Simulation summary

We ran DFT-PBEsol on neutral B in an interstitial position in WN (tungsten mononitride) (#156) (36-atom supercell at +1% (0001) epitaxial strain) and found that its D(E) averaged from about 0.4 eV below to about 0.4 eV above EF is 0.433 states/eV per atom.
When a neutral P vacancy in zinc-blende aluminium phosphide (54-atom supercell) is calculated with DFT-r2SCAN, the net spin magnetization integrated over the cell is 1 Bohr magnetons and the highest spin moment of any atom is 0.054 Bohr magnetons.
We ran DFT-PBE on ordered Zr0.5Ti1.5S3O (#38) and found that its average bond length from S to its 3 closest atoms is 2.492 Å.
When a neutral Ge vacancy (next to 4 Ge) in ordered Si0.375Ge0.625 (#111) ((001) biaxial strain ε = -1%, 32-atom cell, Si-rich limit) is calculated with DFT-PBE, the formation energy is 2.58 eV.
We ran DFT (LDA) on the (001) face of SrNiO2 (#63) (5.6 Å thick film) and found that its D(E) averaged from about 0.2 eV below to about 0.2 eV above EF is 0.807 states/eV per atom, its spin polarization around the Fermi energy is -99.28 % and its highest spin moment of any atom is 0.662 Bohr magnetons.
We ran DFT-PBEsol on the (100) face of Sc2AlN3 (#12) (4.6 Å thick film) and found that its γ_surf is 3.26 J/m².
When In3GaAl2As2Sb4 (#5) is calculated with DFT (LDA) (remark: doubtful: it includes the strain energy of another functional's geometry), the In2AlAsSb2–Ga2AlAsSb2 mixing energy (F222 endmembers as reference) is 3.268 meV atom⁻¹.
We ran optB88-vdW on a neutral N vacancy (site 3 of 4) in InGa5N6 (#146) (24-atom cell, μi = μi(pure element)) (remark: doubtful: it includes the strain energy of another functional's geometry) and found that its formation energy is 3.14 eV.
When a 2D sheet of SiSSe (#156) (1 ML) is calculated with optB86b-vdW (remark: doubtful), the EA is 5.12 eV.
In experiments on BP (F-43m), the volume is 11.77 Å³/atom (diffraction). When zinc-blende boron phosphide (#216) is calculated with revPBE, the cell volume per atom is 12.1 Å³/atom.
We ran DFT-PBEsol on a neutral La-on-Bi antisite in LaBi2O4Cl (P4/mmm) (32-atom cell, from the pure elements) and found that its formation energy is -5.54 eV.
When a Sb substitutional on Sn (next to 2 S and 4 Se) in a sheet of Sn2GeSSe5 (sublattice concentration 1/6) is calculated with r2SCAN+rVV10, the highest spin moment of any atom is 0.091 Bohr magnetons.